DFT results

When W$_2$V$_2$S$_3$Se$_5$ (Pm, #6) is calculated with PBE (remark: doubtful), the average DOS within approximately ±0.4 eV of the Fermi level is 0.483 states/eV per atom. When Pb2OS (R-3m) is calculated with r²SCAN+rVV10, the average DOS within approximately ±0.2 eV of the Fermi level is 0.012 states/eV per atom. We ran PBEsol on LiCd (Fd-3m) (on the lattice of LiAl) and found that its average DOS within approximately ±0.2 eV of the Fermi level is 0.294 states/eV per atom, its mean Fermi velocity ⟨v$_F$⟩ is 11.04 10⁵ m/s, its modulus of rigidity (Hill average) is 21.90 GPa, its modulus of elasticity (Hill average) is 59.95 GPa, its elastic tensor component C$_{11}$ is 84.87 GPa and its elastic tensor component C$_{12}$ is 71.60 GPa. We ran GW (G₀W₀@PBE) on Sc$_3$InN$_4$ (P4/mmm, #123) and found that its theoretical band gap is 1.22 eV. We ran RPBE on MgCdW2O8 (P2) (remark: doubtful) and found that its directionally averaged hole effective mass (harmonic mean) is 2.469 m0. When InGaAs$_2$ (P4/mmm, #123) is calculated with PW91, the V/N is 22.6 Å3/atom. We ran PBEsol on Ge$_3$Pb$_5$O$_8$ (Imm2, #44) and found that its ρ is 8.079 g/cc, its mean NN distance is 2.135 Å, its lattice constant a is 5.346 Å, its b-axis lattice constant is 5.436 Å, its c lattice constant is 19.55 Å and its average distance from the Ge site to its 4 nearest neighbors is 2.051 Å. When TaZrSi$_2$ (R-3m, #166) (in the TaNbSi$_2$ lattice) is calculated with revPBE, the Fermi-level density of states is 0.588 states/eV per atom and the mean Fermi velocity ⟨v$_F$⟩ is 5.190 10⁵ m/s. When RuIrNi (I4mm, #107) (in the RuCoNi lattice) is calculated with PBEsol, the mean NN distance is 2.477 Å and the average distance from the Ir site to its 12 nearest neighbors is 2.539 Å. When Pd$_4$GeSi (P-6m2, #187) is calculated with SCAN, the average DOS within approximately ±0.2 eV of the Fermi level is 0.464 states/eV per atom. We ran PET-MAD-S 1.6 (machine-learned potential) on Li$_2$GeMoSe$_6$ (R-3, #148) and found that its K$_0$ is 47 GPa. We ran WC on Li8PbO6 (R-3) (+0.8% uniaxial strain along [0001]) (remark: doubtful) and found that its directionally averaged hole effective mass (harmonic mean) is 1.557 m0. We ran EAM (force field) on Ta2W2Mo3 (C2/m) and found that its lowest ω$_{opt}$(Γ) (< 0 if imaginary) is 80.39 cm⁻¹. We ran revPBE on hexagonal V$_2$N and found that its theoretical band gap is 0.00 eV. We ran PBE on K$_4$AgInH$_8$ (Cmmm, #65) and found that its ρ is 2.216 g/cc, its mean NN distance is 2.105 Å, its lattice constant a is 7.863 Å, its b-axis lattice constant is 8.105 Å, its c lattice constant is 9.102 Å and its average distance from the K site to its 8 nearest neighbors is 2.947 Å. When Zr$_2$SeTe$_3$ (P3m1, #156) (20% unlike-species pairs, P3m1 ordering) is calculated with PBE+D3(BJ), the lattice constant a is 3.818 Å, the c lattice constant is 13.31 Å, the ρ is 6.367 g/cc and the mean NN distance is 2.834 Å. When TiPdSn (F-43m, #216) (in the HfPdSn lattice) is calculated with optB88-vdW, the ν$_{VRH}$ is 0.302, the longitudinal wave speed c$_L$ in a polycrystal is 4.325 km/s, the polycrystalline transverse sound velocity is 2.304 km/s and the Debye temperature from elastic constants is 274.7 K. We ran LAK on TaHfCN (R3m, #160) (in the TaNbCN lattice) and found that its average DOS within approximately ±0.2 eV of the Fermi level is 0.284 states/eV per atom and its mean Fermi velocity ⟨v$_F$⟩ is 7.854 10⁵ m/s. When FeSi-type RuSi (P213) (+1.5% biaxial strain in the (110) plane) is calculated with RPBE (remark: doubtful: the gap is so narrow that the bands may be crossed or inverted), the theoretical band gap is 0.14 eV. Experimentally, unstrained RuSi (P213) has a band gap of 0.26 eV (electrical transport). We ran PET-OMAD-S+D3(BJ) (machine-learned potential) on LaCuOSe (P4/nmm, #129) (in the LaCuOTe lattice) (remark: doubtful: it relaxed to a cell whose proportions differ from the given one's by over 8%) and found that its lowest ω$_{opt}$(Γ) (< 0 if imaginary) is -30.20 cm⁻¹. When ScAlN$_2$ (R-3m, #166) is calculated with PBE, the lowest ω$_{opt}$(Γ) (< 0 if imaginary) is 159.4 cm⁻¹ and the ε$_∞$ (isotropic average) is 8.315. When ScInSiGeO$_7$ (P1, #1) (under biaxial strain of +1.2% in the (001) plane) is calculated with r²SCAN+D3(BJ)-ATM, the average electron effective mass is 0.44 m0. We ran PBEsol on GaInAsSb (R3m, #160) and found that its heat of formation is -0.16 eV per atom. When Ni$_2$GeSi (P2$_1$, #4) (under biaxial strain of +1.2% in the (001) plane) is calculated with PBEsol, the lattice constant a is 4.641 Å, the b-axis lattice constant is 4.580 Å, the c lattice constant is 4.523 Å, the ρ is 7.537 g/cc, the mean NN distance is 2.372 Å and the min. Si–1NN distance is 2.342 Å. We ran rev-vdW-DF2 on IrOS (P3m1) and found that its V/N is 14.4 Å3/atom. When HfWO$_5$ (I4mm, #107) (pressure: 2.5 GPa) is calculated with HSE06@PBE, the theoretical band gap is 3.31 eV. We ran rVV10 on Re$_2$Mo$_2$SeTe$_7$ (Pm, #6) and found that its heat of formation is -0.05 eV per atom. We ran PBEsol on a sheet of SnS2 (+1.5% biaxial strain in its plane) and found that its theoretical direct gap E$_g$,dir is 1.745 eV. When alpha-cristobalite SiO$_2$ (P4$_1$2$_1$2, #92) is calculated with LDA, the total energy with respect to the C2/c structure is -2.69 meV per atom. When In$_7$GaAsSb$_7$ (Cm, #8) is calculated with PBEsol, the lattice constant a is 29.70 Å, the b-axis lattice constant is 4.538 Å, the c lattice constant is 7.857 Å, the ρ is 5.671 g/cc, the mean NN distance is 2.733 Å and the interaxial angle β in the conventional cell is 95.07 deg. When alpha-La$_2$S$_3$ (under biaxial strain of +1.5% in the (001) plane) is calculated with PBE, the V/N is 25.8 Å3/atom. When unstrained La2S3 (Pnma) is measured, the volume is 25.78 Å³/atom (diffraction). When HfSi$_2$O$_6$ (C2, #5) is calculated with PBE, the theoretical band gap is 5.62 eV.